N12 gives K6 O1 Te2 (No. 225) (remark: without LO-TO splitting) a highest phonon wavenumber at q = 0 (without LO–TO splitting) of 326 1/cm.
PET-OMAD-S (machine-learned potential) gives Bi1 Li2 Rb1 (No. 225) (remark: without LO-TO splitting) a highest phonon wavenumber at q = 0 (without LO–TO splitting) of 213 1/cm.
PET-OMAD-S (machine-learned potential) predicts that Zr4W4Al3Ga (Amm2) (on the lattice of Zr4Nb4Al3Ga) (remark: without LO-TO splitting) has a highest phonon wavenumber at q = 0 (without LO–TO splitting) of 340 1/cm.
PBEsol gives C2 Si2 V1 W3 (No. 156) (remark: without LO-TO splitting) a highest phonon wavenumber at q = 0 (without LO–TO splitting) of 646 1/cm.
r2SCAN gives Ag1 Ta8 (No. 139) (remark: without LO-TO splitting) a highest phonon wavenumber at q = 0 (without LO–TO splitting) of 180 1/cm.
As measured, CuSbS2 (orthorhombic chalcostibite, Pnma) has a highest zone-centre phonon of 332 cm⁻¹ (film, Raman spectroscopy). r2SCAN predicts that chalcostibite copper antimony disulfide (-2.4% equibiaxial strain in (100)) (remark: without LO-TO splitting) has a highest phonon wavenumber at q = 0 (without LO–TO splitting) of 356 1/cm.
PET-MAD-S 1.6+D3(BJ) (machine-learned potential) predicts that Al1 As7 Ga7 Sb1 (No. 160) (remark: without LO-TO splitting) has a highest phonon wavenumber at q = 0 (without LO–TO splitting) of 379 1/cm.
r2SCAN gives As1 Ga1 In3 P3 (No. 6) (P = 2 GPa) (remark: without LO-TO splitting) a highest phonon wavenumber at q = 0 (without LO–TO splitting) of 360 1/cm.
PBEsol gives Cu2InN (R-3m) (remark: without LO-TO splitting) a highest phonon wavenumber at q = 0 (without LO–TO splitting) of 339 1/cm.
PET-OMat-S+D3(BJ) (machine-learned potential) gives Ga2 S1 Te1 (No. 186) (P = 3 GPa) (remark: without LO-TO splitting) a highest phonon wavenumber at q = 0 (without LO–TO splitting) of 320 1/cm.
r2SCAN gives Al1 Ni1 Ru1 Zr1 (No. 216) (remark: without LO-TO splitting) a highest phonon wavenumber at q = 0 (without LO–TO splitting) of 286 1/cm.
BEEF-vdW predicts that Hf2Se (P63/mmc) (remark: without LO-TO splitting) has a highest phonon wavenumber at q = 0 (without LO–TO splitting) of 207 1/cm.
rVV10 predicts that PdSiS3 (C2/m) (remark: without LO-TO splitting) has a highest phonon wavenumber at q = 0 (without LO–TO splitting) of 534 1/cm.
GFN1-xTB (tight binding) gives Si2CN4 (Aea2) (-1.2% uniaxial strain along [100]) (remark: without LO-TO splitting) a highest phonon wavenumber at q = 0 (without LO–TO splitting) of 2266 1/cm.
PBEsol gives Br4 Cs2 In1 K1 (No. 10) (P = 1.5 GPa) (remark: without LO-TO splitting) a highest phonon wavenumber at q = 0 (without LO–TO splitting) of 132 1/cm.
MACE-MPA-0 (machine-learned potential) gives Cr4Zn (I4/m) (remark: without LO-TO splitting) a highest phonon wavenumber at q = 0 (without LO–TO splitting) of 198 1/cm.
PET-OMat-S (machine-learned potential) predicts that Cd1 Cu2 S2 Sn1 Te2 (No. 42) (remark: without LO-TO splitting) has a highest phonon wavenumber at q = 0 (without LO–TO splitting) of 272 1/cm.
PBEsol predicts that Ag2 Au4 Cd1 Zn1 (No. 139) (remark: without LO-TO splitting) has a highest phonon wavenumber at q = 0 (without LO–TO splitting) of 166 1/cm.
r2SCAN gives Ag2 Ge1 Hg1 Se2 Te2 (No. 42) (+1.5% axial strain in the [100] direction) (remark: without LO-TO splitting) a highest phonon wavenumber at q = 0 (without LO–TO splitting) of 239 1/cm.
r2SCAN predicts that Ga2 Po1 S4 (No. 87) (remark: without LO-TO splitting) has a highest phonon wavenumber at q = 0 (without LO–TO splitting) of 402 1/cm.
r2SCAN predicts that Ag1 Cu2 Ir2 (No. 12) (remark: without LO-TO splitting) has a highest phonon wavenumber at q = 0 (without LO–TO splitting) of 225 1/cm.
HSE06 gives LiHSe (Ama2) (remark: without LO-TO splitting) a highest phonon wavenumber at q = 0 (without LO–TO splitting) of 2404 1/cm.
HSE12s gives Nb2 Pd1 (No. 129) (P = 2 GPa) (remark: without LO-TO splitting) a highest phonon wavenumber at q = 0 (without LO–TO splitting) of 262 1/cm.
SOGGA11 gives Hg2ZnSeTe2 (Imm2) (-1.2% uniaxial strain along [100]) (remark: without LO-TO splitting) a highest phonon wavenumber at q = 0 (without LO–TO splitting) of 171 1/cm.
PBEsol predicts that Sc5FeTe6 (P-31m) (remark: without LO-TO splitting) has a highest phonon wavenumber at q = 0 (without LO–TO splitting) of 246 1/cm.
As measured, unstrained BN (hexagonal, AA' stacking, P63/mmc) has a highest zone-centre phonon of 1366 cm⁻¹ (Raman spectroscopy). PBEsol gives wurtzite boron nitride (-4.5% axial strain in the [11-20] direction) (remark: without LO-TO splitting) a highest phonon wavenumber at q = 0 (without LO–TO splitting) of 1156 1/cm.
PBEsol gives Al1 As1 Ga2 Sb2 (No. 156) (remark: without LO-TO splitting) a highest phonon wavenumber at q = 0 (without LO–TO splitting) of 351 1/cm.
PBEsol gives Au2Pd2SnSb (I4mm) (remark: without LO-TO splitting) a highest phonon wavenumber at q = 0 (without LO–TO splitting) of 170 1/cm.
SevenNet-0 (machine-learned potential) predicts that Pb6 S5 Te1 (No. 12) (remark: without LO-TO splitting) has a highest phonon wavenumber at q = 0 (without LO–TO splitting) of 199 1/cm.
PBEsol predicts that Al2 As1 Bi3 Ga1 In1 (No. 6) (P = 2 GPa) (remark: without LO-TO splitting) has a highest phonon wavenumber at q = 0 (without LO–TO splitting) of 321 1/cm.
PET-OMat-S (machine-learned potential) predicts that Ca1 La2 Ru1 (No. 166) (remark: without LO-TO splitting) has a highest phonon wavenumber at q = 0 (without LO–TO splitting) of 132 1/cm.
HSE06 gives KMg4P3 (R-3m) (remark: without LO-TO splitting) a highest phonon wavenumber at q = 0 (without LO–TO splitting) of 407 1/cm.